{"compound": "Zn₂OCl₂", "space_group": "Fddd", "system": "uniaxially strained by +1% along [001]", "method": "MACE-MPA-0+D3(BJ) (machine-learned potential)", "energy relative to the unstrained structure [meV atom⁻¹]": 0.461, "stress along the uniaxial loading direction (positive for tension) [GPa]": 0.879}
{"compound": "La2Fe2O3S2", "space_group": "I4/mmm", "system": "-1.2% uniaxial strain along [110]", "method": "PET-OMat-S (machine-learned potential)", "energy relative to the unstrained structure [meV atom⁻¹]": 1.175, "stress along the uniaxial loading direction (positive for tension) [GPa]": -1.836}
{"compound": "CuAg2NbS3Te", "space_group": "Cc", "method": "ωB97X", "theoretical bandgap energy [eV]": 6.48}
{"compound": "Ba₃SrCo₂O₉", "space_group": "P3̄m1", "method": "HSE", "highest spin magnetic moment among all atomic sites [Bohr magnetons]": 1.924}
{"compound": "Cd3Zn4SSe6", "space_group": "Cm", "system": "+1.5% uniaxial strain along [010], other dimensions held", "method": "r²SCAN", "theoretical Eg (direct) [eV]": 1.382}
{"compound": "Sr₃Ga₂As₄", "space_group": "C2/m", "method": "AM05", "remark": "doubtful: it includes the strain energy of another functional's geometry", "heat of formation [eV/atom]": -0.88}
{"compound": "Ti3B2O", "space_group": "C2/m", "method": "LDA", "theoretical bandgap energy [eV]": 0.00}
{"compound": "V6O", "space_group": "P-31m", "method": "r²SCAN", "density of states within about 0.2 eV of the Fermi energy [states/eV per atom]": 1.349}
{"compound": "CaIn₂Sb", "space_group": "P4/mmm", "system": "lattice parameters set to CaIn₂Bi values", "method": "sX-LDA", "theoretical bandgap energy [eV]": 0.00}
{"compound": "Pt₃AgIn₂", "space_group": "P4/mmm", "method": "MS2", "density of states within about 0.2 eV of the Fermi energy [states/eV per atom]": 0.404}
{"compound": "Ti₃Pd₅", "space_group": "P4/mmm", "system": "at p = 10 GPa", "method": "r2SCAN+SOC", "density of states within about 0.2 eV of the Fermi energy [states/eV per atom]": 0.600}
{"compound": "AlSe", "system": "2D slab, biaxially strained in plane by +2%", "method": "r²SCAN", "lowest optical phonon frequency at Γ (imaginary shown as negative) [cm-1]": 64.46}
{"compound": "Cd2Hg3S2Te3", "space_group": "Cm", "method": "HSE", "theoretical Eg (direct) [eV]": 0.233}
{"compound": "ZnHg₃Se₂Te₂", "space_group": "Cmm2", "method": "r²SCAN", "volumetric mass density [g/cm³]": 7.308, "⟨dNN⟩ [Å]": 2.616, "lattice constant a [Å]": 8.836, "b [Å]": 8.916, "c-axis lattice parameter [Å]": 6.231, "average distance from the Zn site to its 4 nearest neighbors [Å]": 2.572}
{"compound": "Sc₂In₃YP₆", "space_group": "P3m1", "method": "r²SCAN", "mean atomic volume [Å3/atom]": 20.6}
{"compound": "Sc₄Bi₂SeS", "space_group": "I4̄m2", "method": "r2SCAN+D3(BJ)", "density of states within about 0.2 eV of the Fermi energy [states/eV per atom]": 0.503}
{"compound": "RbFeCl₃", "space_group": "Pm3̄m", "system": "uniaxially strained by -1.5% along [001]", "method": "GGA-PBEsol", "highest spin magnetic moment among all atomic sites [Bohr magnetons]": 3.214, "energy relative to the unstrained structure [meV atom⁻¹]": 0.847, "stress along the uniaxial loading direction (positive for tension) [GPa]": -0.859, "experimental value": "unstrained RbFeCl3 (P63/mmc): ordered moment = 2 μB (for Fe, 1.6 K, neutron powder diffraction)"}
{"compound": "COS", "space_group": "R3m", "method": "LDA", "mean atomic volume [Å3/atom]": 17.8}
{"compound": "AgCN", "space_group": "P6mm", "method": "r2SCAN+D3(BJ)", "remark": "doubtful: it relaxed to a cell whose proportions differ from the given one's by over 8%", "mean atomic volume [Å3/atom]": 16.7}
{"compound": "Ga2Al4P3As3", "space_group": "P3m1", "method": "MACE-MPA-0 (machine-learned potential)", "remark": "without LO-TO splitting", "top zone-centre optical mode [cm-1]": 407}
{"compound": "TiMnAu₆", "space_group": "C2/m", "method": "HSEsol", "density of states within about 0.2 eV of the Fermi energy [states/eV per atom]": 0.250, "spin polarisation near the Fermi level [%]": -11.99, "highest spin magnetic moment among all atomic sites [Bohr magnetons]": 4.558}
{"compound": "WZrSe₃Te", "space_group": "P3̄m1", "method": "AM05", "theoretical bandgap energy [eV]": 0.00}
{"compound": "Zr4TiMoN6", "space_group": "Amm2", "method": "PET-OMat-S (machine-learned potential)", "heat of formation [eV/atom]": -1.47}
{"compound": "IrGe", "space_group": "Pnma", "system": "at p = 6 GPa", "method": "r²SCAN", "density of states within about 0.2 eV of the Fermi energy [states/eV per atom]": 0.490}
{"compound": "TlAlPo2", "space_group": "I4/mcm", "method": "HSEsol", "theoretical Eg (direct) [eV]": 0.621, "median optical transition energy [eV]": 3.368}
{"compound": "NbAg₂", "space_group": "P6/mmm", "method": "BLYP", "heat of formation [eV/atom]": 0.26}
{"compound": "Ag₂CdSiS₂Se₂", "space_group": "C2", "system": "uniaxially strained by +0.8% along [010]", "method": "r2SCAN+D3(BJ)", "reciprocal of the direction-averaged inverse hole effective mass [m₀]": 1.056}
{"compound": "Ca₂HfSc₃Ir₄", "space_group": "C222", "method": "GGA-PBEsol", "density of states within about 0.2 eV of the Fermi energy [states/eV per atom]": 0.442}
{"compound": "MgZn₄S₂Se₃", "space_group": "R3m", "method": "r²SCAN", "mean atomic volume [Å3/atom]": 22.0}
{"compound": "Zr₄NbC₃N₂", "space_group": "R3̄m", "method": "vdW-DF-C09", "density of states within about 0.2 eV of the Fermi energy [states/eV per atom]": 0.232}
{"compound": "C15 TaCo2", "space_group": "Fd-3m", "method": "MACE-MPA-0 (machine-learned potential)", "longitudinal wave speed cL in a polycrystal [km/s]": 5.162, "vt (polycrystal) [km/s]": 2.458, "Debye temperature ΘD from the average sound velocity [K]": 352.4}
{"compound": "MoRuSi", "space_group": "Pnma", "method": "PET-OMat-S (machine-learned potential)", "bulk elastic modulus [GPa]": 246}